A Ge dopant on an Al site (GeAl) in tetragonal cuprous aluminum tetrachloride [I-4] (1 out of 5) was studied in PBEsol+D3(BJ), where its calculated widest gap near the Fermi level equals 2.464 eV and its calculated gap between filled and empty levels equals 0.168 eV. Experiment gives undoped CuAlCl4 (P-42c) an optical gap of 4.39 eV (powder, diffuse reflectance).

the (100) tetragonal InBi3Te4 surface [I4/mmm] (t_film = 9.6 Å) was studied in r²SCAN, where its work function equals 4.22 eV.

A Sb dopant on a Sn site (SbSn) (site 1 of 2) in tetragonal Pd12AgSn3 [P4/mmm] (1 out of 6) was studied in optPBE-vdW (remark: doubtful: it includes the strain energy of another functional's geometry), where its substitution energy equals 0.39 eV.

VO2 [Imma] was studied in HSE03, where its net spin moment of the cell equals 8 μB and its largest spin moment on one atom equals 0.901 μB.

Within GGA-PBEsol, Pd substituting for Pt (site 2 of 2) in La3IrPt2 [C2/m] (1 in 12) is found to have a substitution energy of 0.64 eV.

Within PET-OMat-S (machine-learned potential), tetragonal LaPt2SnP [P4/nmm] is found to have a formation energy of -0.98 eV per atom.

Within GGA-PBEsol, the (010) surface of SrCF [C2/m] (4.1 Å film) is found to have an electron affinity of 1.56 eV.

monoclinic NiPS [P2_1/c] was studied in MACE-MPA-0 (machine-learned potential), where its lowest optical phonon at the zone centre (negative if imaginary) equals 109.1 cm⁻¹.

the (001) monoclinic Mo2PtPd6 surface [C2/m] (t_film = 11.6 Å) was studied in PET-OMat-S (machine-learned potential), where its surface energy equals 2.21 J/m².

Within vdW-DF-C09, a K dopant on a La site (KLa) in cubic lanthanum stannate [Fd-3m] (1 out of 8) is found to have a net spin moment of the cell of 1.965 μB and a largest spin moment on one atom of 0.228 μB.

Within GGA-PBEsol, Sr2MgPt2Sn3 [Cm] is found to have a volume of 23.8 Å³ per atom.

Within GGA-PBEsol, a neutral Pt-on-Ta antisite defect (PtTa) in rhombohedral Ta2PtAl3 [R-3m] (periodic cell with 24 atoms) is found to have a density of states within about 0.4 eV of the Fermi level of 0.445 states/eV per atom.